Simulation summary

| formula | symmetry | system | functional | remark | result | measured |
|---|---|---|---|---|---|---|
| Al2PAs | Pmn21 | - | LDA | - | lattice parameter a 3.919 Å; b-axis length 7.841 Å; c 5.540 Å; mass density 3.118 g cm⁻³; average nearest-neighbor distance 2.377 Å | - |
| In₃AlN₄ | C2/m | uniaxially strained by -1% along [001] | GGA-PBEsol | - | lattice parameter a 10.12 Å; b-axis length 4.564 Å; c 8.935 Å; mass density 7.686 g cm⁻³; average nearest-neighbor distance 2.147 Å; shortest bond length from Al to its first coordination sphere 2.045 Å | - |
| CdCoTe₂ | R3m | - | GGA-PBEsol | not the ground state | lattice parameter a 4.228 Å; c 21.32 Å; mass density 6.439 g cm⁻³; average nearest-neighbor distance 2.548 Å | - |
| Sr₃HfTi₂O₉ | P4/mmm | -1.6% (110) biaxial strain | r²SCAN | - | lattice parameter a 3.984 Å; c 11.70 Å; mass density 6.093 g cm⁻³; average nearest-neighbor distance 2.111 Å; shortest bond length from Ti to its first coordination sphere 1.895 Å; largest Ti–ligand distance in the first coordination shell 1.992 Å | - |
| chalcopyrite CdSiAs2 | I-42d | +4.5% biaxial strain in the (001) plane | GGA-PBE | - | lattice parameter a 6.248 Å; c 10.46 Å; mass density 4.722 g cm⁻³; average nearest-neighbor distance 2.495 Å; shortest bond length from As to its first coordination sphere 2.414 Å; largest As–ligand distance in the first coordination shell 2.738 Å | unstrained CdSiAs2 (chalcopyrite, I-42d): a = 5.884, c = 10.882 Å (298 K), density = 5.12 g/cm³ (from lattice constants) |
| Hf₄CoCu | C2/m | uniaxially strained by -0.75% along [010] | GGA-PBE | - | lattice parameter a 11.31 Å; b-axis length 3.156 Å; c 6.388 Å; mass density 12.71 g cm⁻³; average nearest-neighbor distance 2.779 Å; shortest bond length from Cu to its first coordination sphere 2.809 Å | - |
| SnMoS₂Se₂ | P3m1 | +1.6% (0001) biaxial strain | PBE+D3(BJ) | - | lattice parameter a 3.488 Å; c 12.04 Å; mass density 5.720 g cm⁻³; average nearest-neighbor distance 2.567 Å; shortest bond length from Sn to its first coordination sphere 2.587 Å; largest Sn–ligand distance in the first coordination shell 2.689 Å | - |
| SnSi₇C₈ | P3m1 | -2.4% (0001) biaxial strain | r²SCAN | - | lattice parameter a 3.063 Å; c 20.75 Å; mass density 4.053 g cm⁻³; average nearest-neighbor distance 1.882 Å; shortest bond length from C to its first coordination sphere 1.831 Å; largest C–ligand distance in the first coordination shell 2.024 Å | - |
| Ga4Se3S | P3m1 | -1% biaxial strain in the (0001) plane | PBE+D3(BJ) | - | lattice parameter a 3.700 Å; c 15.83 Å; mass density 4.847 g cm⁻³; average nearest-neighbor distance 2.437 Å; shortest bond length from Ga to its first coordination sphere 2.383 Å; largest Ga–ligand distance in the first coordination shell 2.462 Å | - |
| GeSn₃S₅Se₃ | Pm | +0.8% (001) biaxial strain | PBE+D3(BJ) | - | lattice parameter a 6.406 Å; b-axis length 3.706 Å; c 11.59 Å; mass density 4.985 g cm⁻³; average nearest-neighbor distance 2.568 Å; shortest bond length from S to its first coordination sphere 2.452 Å | - |
| rutile (titania) | - | - | GGA-PBEsol | - | lattice parameter a 4.591 Å; c 2.939 Å; mass density 4.281 g cm⁻³; average nearest-neighbor distance 1.942 Å; shortest bond length from O to its first coordination sphere 1.942 Å; largest O–ligand distance in the first coordination shell 1.977 Å | a = 4.593 Å (rutile), density = 4.23 g/cm³ (rutile, from specific gravity) |
| Na₁₁Ag₃Mn₂O₉ | P3 | - | PBE+U | - | lattice parameter a 6.794 Å; c 9.379 Å | - |
| Ti2SiGe3 | C2 | - | r²SCAN | - | lattice parameter a 4.977 Å; b-axis length 8.526 Å; c 5.006 Å; mass density 6.154 g cm⁻³; average nearest-neighbor distance 2.598 Å; cell angle beta (conventional cell) 119.8 ° | - |
| W3Ta3PtAg | Pmmm | -0.75% biaxial strain in the (001) plane | r²SCAN | - | lattice parameter a 3.407 Å; b-axis length 4.384 Å; c 8.830 Å; mass density 17.59 g cm⁻³; average nearest-neighbor distance 2.769 Å; shortest bond length from Pt to its first coordination sphere 2.776 Å | - |
| ZrSb₂ (zirconium diantimonide) | Fddd | -1.5% (100) biaxial strain | GGA-PBE | - | lattice parameter a 5.696 Å; b-axis length 9.251 Å; c 10.52 Å; mass density 8.024 g cm⁻³; average nearest-neighbor distance 3.057 Å; shortest bond length from Sb to its first coordination sphere 3.057 Å | - |
| B2 cobalt aluminide | - | - | GGA-PBEsol | - | lattice parameter a 2.823 Å; mass density 6.344 g cm⁻³; average nearest-neighbor distance 2.444 Å; shortest bond length from Al to its first coordination sphere 2.444 Å; largest Al–ligand distance in the first coordination shell 2.444 Å | a = 2.88 Å (β, B2, CsCl type, phase in Co-Al-W alloys), density = 6.14 g/cm³ (B2, from lattice parameters) |
| Fe₆GaIn | P4/mmm | 10 GPa | GGA-PBEsol | - | lattice parameter a 3.668 Å; c 7.106 Å; mass density 9.026 g cm⁻³; average nearest-neighbor distance 2.519 Å; average of the 12 shortest interatomic distances from the In site 2.607 Å | - |
| TiGeSiO₆ | P2 | -1% (001) biaxial strain | r²SCAN | - | lattice parameter a 5.224 Å; b-axis length 5.871 Å; c 5.463 Å; mass density 2.736 g cm⁻³; average nearest-neighbor distance 1.673 Å; shortest bond length from Si to its first coordination sphere 1.609 Å | - |
| Sc₂TaVAl₂As₂ | Pm | 1.5 GPa | GGA-PBEsol | - | lattice parameter a 5.202 Å; b-axis length 3.748 Å; c 6.757 Å; mass density 6.625 g cm⁻³; average nearest-neighbor distance 2.573 Å; shortest bond length from V to its first coordination sphere 2.605 Å | - |
| Mg₂Hg₃Zn₃S₈ | P3m1 | -2% (0001) biaxial strain | GGA-PBE | - | lattice parameter a 3.952 Å; c 26.95 Å; mass density 5.024 g cm⁻³; average nearest-neighbor distance 2.424 Å; shortest bond length from Zn to its first coordination sphere 2.344 Å; largest Zn–ligand distance in the first coordination shell 2.408 Å | - |
| SiGe | Pmma | uniaxially strained by +3.6% along [001] | GGA-PBE | - | lattice parameter a 3.923 Å; b-axis length 3.929 Å; c 5.799 Å; mass density 3.743 g cm⁻³; average nearest-neighbor distance 2.419 Å; shortest bond length from Ge to its first coordination sphere 2.440 Å | - |
| SrHg₂Si₂ | Imm2 | +1.2% (001) biaxial strain | GGA-PBE | - | lattice parameter a 4.110 Å; b-axis length 5.294 Å; c 11.17 Å; mass density 7.445 g cm⁻³; average nearest-neighbor distance 2.719 Å; shortest bond length from Si to its first coordination sphere 2.460 Å | - |
| Au5Pd3Sn8 | P-3m1 | -1.5% biaxial strain in the (0001) plane | r²SCAN | - | lattice parameter a 4.156 Å; c 22.93 Å; mass density 10.91 g cm⁻³; average nearest-neighbor distance 2.777 Å; shortest bond length from Au to its first coordination sphere 2.815 Å; largest Au–ligand distance in the first coordination shell 2.954 Å | - |
| RuCoSi₄ | R3̄m | - | GGA-PBE | - | lattice parameter a 3.753 Å; c 20.73 Å; mass density 5.366 g cm⁻³; average nearest-neighbor distance 2.331 Å | - |